Computed values

Crystal, Symmetry, System, Method, Result, experiment
α-WB, -, -, DFT (r2SCAN), volume 10.3 Å³ per atom, volume = 10.27 Å³/atom (diffraction)
holmium copper oxide HoCuO3, Pnma, -, r2SCAN+U, bulk modulus 149 GPa, -
Dy8CP6, Fm-3m, (100) face, DFT (r2SCAN), surface energy 0.84 J/m², -
scandium zirconium cadmium boride Sc2ZrCdB4, P-6m2, -, DFT (r2SCAN), volume 13.3 Å³ per atom, -
iron gallium telluride Fe7GaTe8, C2, -, DFT (r2SCAN), formation energy -0.12 eV per atom, -
La-Y-Mg compound La2YMg2, I4/mmm, -, DFT (r2SCAN), formation energy -0.09 eV per atom, -
Ag2RhIrS4, P-3m1, temperature: 300, hybrid DFT (HSE06), lattice thermal conductivity along c at 300 K by the Boltzmann equation in HSE06 20.46 W/(m K), -
SmPd4Ag5, P4/mmm, -, DFT (r2SCAN), phonon-limited resistivity at 300 K along the best direction in r2SCAN 5.95 μΩ cm; ratio of the highest to the lowest resistivity by direction in r2SCAN 2.72; phonon-limited resistivity at 77 K by Ziman's formula in r2SCAN 1.43 μΩ cm; rise of the phonon-limited resistivity with temperature at 300 K in r2SCAN 0.349 % per K; Drude lifetime of the electrons at 300 K in r2SCAN 33.2 fs; plasma energy in r2SCAN 4.42 eV, -
rhenium gallium germanide ReGa2Ge, P4_2/mnm, -, DFT (r2SCAN), shear modulus 71 GPa; Young's modulus 182 GPa, -
Tl3TeO6, R3, -, hybrid DFT (HSE06), calculated least direct gap 0.95 eV; calculated band gap with spin-orbit coupling 0.89 eV, -
sodium calcium aluminum selenide NaCa2AlSe4, Pmn2_1, -, DFT (r2SCAN), formation energy -1.72 eV per atom, -
tantalum iridium boride TaIr3B4, P6_3/m, -, "Meep, on r2SCAN", contrast of the mask's dense lines 97.0 %; mask's difference in best focus between two pitches 5.4 nm, -